Al1 Li1 Mg2 O4 in I-42m, tetragonal / DFT-PBEsol / average electron effective mass: 0.39 m₀
YGaO2S in P4mm / DFT (r2SCAN) / formation energy from the elements: -2.60 eV atom⁻¹
Pb1 S4 Sb2 in R-3m, rhombohedral / rVV10 / calculated energy band gap: 0.43 eV [experiment: Pb1 S4 Sb2 (zinkenite, orthorhombic): band gap = 1.38 eV (77 K, photoconductivity spectra)]
BeGeP2 in I-42d / DFT (r2SCAN) / formation energy from the elements: -0.34 eV atom⁻¹
Ge1 Pb4 Sn3 in Cmm2, orthorhombic / DFT (r2SCAN) (remark: without LO-TO splitting) / top zone-centre optical mode: 189 1/cm
ZrTiZnN in P2/m / DFT-PBEsol / incompressibility: 136 GPa
Ag1 Cl5 Li4 in R-3m, rhombohedral / hybrid DFT (HSE06) / calculated energy band gap: 4.82 eV
YVO4 in I41/amd / PET-OMat-S (machine-learned potential) / direction-averaged lattice contribution to the thermal conductivity at room temperature: 7.014 W/mK / 300 K lattice thermal conductivity (LTC) transverse to the c axis: 5.860 W/mK / lattice thermal conductivity parallel to c (300 K): 9.321 W/mK / orientation-averaged phonon thermal conductivity at room temperature for isotopically pure material: 7.025 W/mK [experiment: thermal conductivity = 12.1 W/(m K) (along c, 295 K, quasi-one-dimensional flash method), thermal conductivity = 8.9 W/(m K) (in the basal plane, 295 K, quasi-one-dimensional flash method), thermal conductivity = 9.5 W/(m K) (single crystal, along c, undoped, approximate literature average)]
Cl5 Rb2 S1 Ta1 in I4mm, tetragonal / DFT (r2SCAN) (remark: without LO-TO splitting) / top zone-centre optical mode: 474 1/cm
Ag1 Al3 in P2/c, monoclinic / DFT-PBEsol / bulk resistivity at room temperature: 7.0 μΩ cm
V3Mo3Ge2Si in P-62m / DFT (LDA) / cell volume per atom: 13.9 Å³ per atom
BaS3 in P-421m, +1.5% biaxial strain in the (001) plane, other dimensions held / MACE-MPA-0+D3(BJ) (machine-learned potential) / total energy per atom referenced to zero strain: 3.342 meV/atom / average in-plane normal stress (+ tensile, − compressive): 1.375 GPa